DFT results

| crystal | space group | system | functional | remark | result | experiment |
|---|---|---|---|---|---|---|
| Au5Sr2Zn5 | Pmmm | (010)-oriented surface | r2SCAN | - | surface energy 0.90 J/m² | - |
| Al2PbTe4 | P4/nbm | - | strained cells' levels (r2SCAN, without spin-orbit coupling) | - | electrons' deformation potential 2.0 eV | - |
| N2ScTi | R-3m | - | r2SCAN, from the Fermi surface | - | mean plasma frequency 5.69 eV | - |
| AlCl6Cr | C2 | - | r2SCAN+U | - | bulk modulus 16 GPa | - |
| PbSSc3 | Pnma | - | r2SCAN | - | volume 22.0 Å³ per atom | - |
| A15 AuV3 | - | (221)-oriented surface | r2SCAN | - | surface energy 2.43 J/m² | - |
| CaO6Sc4 | C2/m | spin-orbit: if heavy | r2SCAN | - | phonon-limited resistivity at 300 K along the best direction 30.34 μΩ cm; ratio of the highest to the lowest resistivity by direction 1.41; phonon-limited resistivity at 77 K by Ziman's formula in r2SCAN, with any correction for spin-orbit coupling 1.92 μΩ cm; rise of the phonon-limited resistivity with temperature at 300 K in r2SCAN, with any correction for spin-orbit coupling 0.449 % per K; Drude lifetime of the electrons at 300 K in r2SCAN, with any correction for spin-orbit coupling 8.2 fs; plasma energy in r2SCAN, with any correction for spin-orbit coupling 3.98 eV | - |
| magnesium sulfide | F-43m | - | HISS | - | calculated band gap by HISS 5.14 eV; calculated excess of the least direct gap over the band gap by HISS 0.00 eV | - |
| Cu3GeSe4 | I-42m | - | r2SCAN with the coupling to phonons | - | Sommerfeld coefficient γ in r2SCAN, with any correction for spin-orbit coupling 13.52 mJ/(mol K²) | - |
| B6Hf3Ta2 | Cmmm | - | r2SCAN | - | shear modulus 207 GPa; Young's modulus 486 GPa | - |
| double perovskite Ba2CaO6Te | - | - | r2SCANh | - | formation energy -2.63 eV per atom | - |
| BiSSbTe2 | R3m | - | r2SCAN+rVV10 | - | bulk modulus 31 GPa | - |
| orthorhombic barium titanate | - | - | r2SCAN | - | formation energy -3.41 eV per atom | BaTiO3 (tetragonal, P4mm): formation enthalpy -1641 kJ/mol |
| Gd3O24Y13 | P1 | - | r2SCAN | - | lowest optical vibration at Γ 104 cm⁻¹ | - |
| Mg2Te3Zn | Cc | - | strained cells' stresses (r2SCAN+rVV10) | - | longitudinal modulus, as AMSET was given it 64 GPa | - |
| defect chalcopyrite HgGa2S4 | I-4 | - | r2SCAN | without LO-TO splitting | highest zone-center phonon 363 cm⁻¹ | - |
| Ga4GeSb2Te | I-42m | temperature: 600, bands: hse06, carriers: electrons, doping: 19 | AMSET without the carriers' screening of phonons (r2SCAN's bands fitted to HSE06's, with spin-orbit coupling) | - | rate at which polar phonons scatter electrons in the pure crystal at 600 K 13.6 per ps; Seebeck coefficient with 10¹⁹ electrons per cm³ at 600 K by AMSET -240 μV/K | - |
| BaHgIn | Imm2 | - | r2SCAN+rVV10 | - | density 8.00 g/cm³; energy above competing phases -7 meV/atom; cohesive energy 2.50 eV/atom; states at Fermi level 0.44 per eV per atom | - |
| Sc3N2S | P63/mmc | (20-23) surface | r2SCAN+rVV10 | - | surface energy 1.91 J/m² | - |
| MnFeGa | P4/nmm | (103) surface | r2SCAN | - | surface energy 1.64 J/m² | - |
| BaCaTi2O6 | P4/mmm | (102) surface | r2SCAN | - | surface energy 1.14 J/m² | - |
| Mn5O12V4 | C2/c | - | r2SCAN+U | the magnetic order is undecided | largest atomic moment 4.10 μB; magnetisation 0.15 T; lead of parallel spins over the best other order -15 meV per magnetic atom | - |
| clinopyroxene CaGe2O6Zn | C2/c | - | r2SCAN with independent particles and HSE06's gap, at 589 nm | - | birefringence at 589 nm, if that lies below the direct gap 0.045; refractive index at 589 nm, if that lies below the direct gap 1.82 | - |
| Pd3RhSb8 | P2/m | - | r2SCAN+rVV10 | - | density 8.32 g/cm³; energy above competing phases 9 meV/atom; cohesive energy 3.85 eV/atom; states at Fermi level 0.28 per eV per atom | - |
| xenotime-type lutetium arsenate | - | - | derived from AMSET without the carriers' screening of phonons (r2SCAN's bands fitted to HSE06's, with spin-orbit coupling), and from the phonons' Boltzmann equation (r2SCAN) | - | peak figure of merit with electrons at 900 K for the lattice scaled from 300 K 0.0512 | - |
| ScSnZr | P63/mmc | - | r2SCAN | - | volume 22.1 Å³ per atom | - |
| Au3CaPd2 | Cmmm | - | r2SCAN, with independent particles | - | film's extinction coefficient k at 193 nm 1.55; film's refractive index n at 193 nm 1.32 | - |
| CaO12Sr3Ti4 | C2 | - | r2SCAN | - | formation energy -3.44 eV per atom | - |
| barium zincate | P3121 | (0001)-oriented surface | r2SCAN+rVV10 | - | surface energy 1.09 J/m² | - |
| alpha-Ga2O3 | R-3c | - | r2SCAN | - | volume 9.6 Å³ per atom | Ga2O3 (C2/m): volume 10.44 Å³/atom (273 K, diffraction) |
| Cu2CdIn2Se5 | C2221 | (011) surface | r2SCAN | - | ionization energy 5.16 eV | - |
| ferrielectric CIPS | - | - | r2SCAN's bands fitted to HSE06's (with spin-orbit coupling) | - | band gap of the bands used, in HSE06 with spin-orbit coupling 2.67 eV | - |